{"formula": "rhombohedral GaInTe2", "sg": "R3m", "xc": "MACE-MPA-0+D3(BJ) (machine-learned potential)", "shear modulus (Hill average) [GPa]": 16.43, "Young's modulus (Hill average) [GPa]": 40.86, "elastic constant C11 [GPa]": 61.71, "elastic constant C12 [GPa]": 22.83, "elastic constant C13 [GPa]": 10.77, "elastic constant C33 [GPa]": 37.93}
{"formula": "I2Li4O", "case": "2D form, biaxial in-plane strain ε = +2.25%", "xc": "MS2", "calculated band gap [eV]": 4.9}
{"formula": "cubic BaMoO3", "case": "external pressure of 10 GPa", "xc": "r2SCAN", "lowest optical phonon at the zone centre (negative if imaginary) [cm⁻¹]": 159.5}
{"formula": "monoclinic HfO4Zr", "sg": "P2_1/m", "case": "+1.12% shear deformation between [001] and [010]", "xc": "WC", "calculated smallest direct gap [eV]": 4.165}
{"formula": "hexagonal Mn2OTe", "sg": "P-6m2", "xc": "PBEsol", "calculated band gap [eV]": 0.0}
{"formula": "orthorhombic HfPtSi", "sg": "Pnma", "xc": "r2SCAN", "volume [Å³/atom]": 16, "lab value": "volume = 15.91 Å³/atom (diffraction)"}
{"formula": "trigonal As2Ga3Sb", "sg": "P3m1", "case": "fixed In3As2Sb cell", "xc": "r2SCAN", "bulk modulus [GPa]": 19}
{"formula": "tetragonal O4RuW", "sg": "P-42_1m", "xc": "PET-OMat-S (machine-learned potential)", "elastic constant C44 [GPa]": 90.98, "Poisson's ratio (Hill average)": 0.310, "longitudinal speed of sound in a polycrystal [km/s]": 6.587, "transverse speed of sound in a polycrystal [km/s]": 3.454, "elastic Debye temperature [K]": 512.4}
{"formula": "orthorhombic GaInPSb", "sg": "Pmm2", "case": "under biaxial strain of +2% in the (001) plane", "xc": "WC", "remark": "without LO-TO splitting", "highest zone-center phonon [cm-1]": 295}
{"formula": "rhombohedral GaN2Sc", "sg": "R-3m", "xc": "SevenNet-0+D3(BJ) (machine-learned potential)", "remark": "without LO-TO splitting", "highest zone-center phonon [cm-1]": 675}
{"formula": "trigonal BaBi2Ca2", "sg": "P-3m1", "xc": "PET-OMat-S (machine-learned potential)", "bulk modulus [GPa]": 26}
{"formula": "monoclinic CaP4Pd4Zr", "sg": "C2/m", "xc": "PET-OMat-S (machine-learned potential)", "volume [Å³/atom]": 16}
{"formula": "Rh2O3(II)-type In2O3", "xc": "r2SCAN", "remark": "doubtful: it includes the strain energy of another functional's geometry", "energy relative to the Ia-3 structure [meV/atom]": 38.44}
{"formula": "trigonal C4Nb3Ta3", "sg": "P3m1", "xc": "LDA", "calculated band gap [eV]": 0.0}
{"formula": "cubic CoGaRe2", "sg": "Fm-3m", "xc": "MACE-MPA-0 (machine-learned potential)", "volume [Å³/atom]": 14}
{"formula": "B2 TiRu", "sg": "Pm-3m", "xc": "PET-MAD-S 1.6 (machine-learned potential)", "bulk modulus [GPa]": 167}
{"formula": "orthorhombic Cl2LiNa", "sg": "Amm2", "xc": "PBE+D4", "remark": "doubtful", "hole mass (harmonic mean over directions) [m_e]": 1.651}
{"formula": "tetragonal As2BaCr2", "sg": "I4/mmm", "xc": "PBE", "remark": "not the ground state", "magnetic moment [μB/atom]": 0.9}
{"formula": "orthorhombic Ag2CoTa", "sg": "Imm2", "case": "external pressure of 3 GPa", "xc": "PBEsol", "calculated band gap [eV]": 0.0}
{"formula": "rock-salt CsF", "sg": "Fm-3m", "case": "under biaxial strain of +3% in the (001) plane", "xc": "PBE", "remark": "without LO-TO splitting", "highest zone-center phonon [cm-1]": 122, "lab value": "CsF (Fm-3m): highest zone-centre phonon = 127 cm⁻¹ (film, far-infrared transmission)"}
{"formula": "MgAl3", "sg": "Cmmm", "case": "-3% biaxial strain in the (001) plane", "xc": "PBE+D4", "remark": "doubtful", "energy relative to the unstrained cell [meV/atom]": 13.92}
{"formula": "hexagonal Mg10PbZn", "sg": "P-62m", "case": "under biaxial strain of +0.75% in the (0001) plane", "xc": "PBEsol", "lattice constant a [Å]": 5.537, "lattice constant c [Å]": 10.06, "density [g/cm³]": 3.207, "mean distance to the nearest neighbour [Å]": 3.063, "shortest distance from Zn to its first shell of neighbours [Å]": 3.013, "longest distance from Zn to its first shell of neighbours [Å]": 3.197}
{"formula": "tetragonal HfO6Pb2Zr", "sg": "P4/mmm", "xc": "PBE", "remark": "doubtful: it includes the strain energy of another functional's geometry", "formation energy [eV/atom]": -2.5}
{"formula": "orthorhombic SnTa2Zn", "sg": "Pmmm", "case": "under biaxial strain of +0.8% in the (001) plane", "xc": "PET-OMAD-S (machine-learned potential)", "remark": "without LO-TO splitting", "highest zone-center phonon [cm-1]": 199}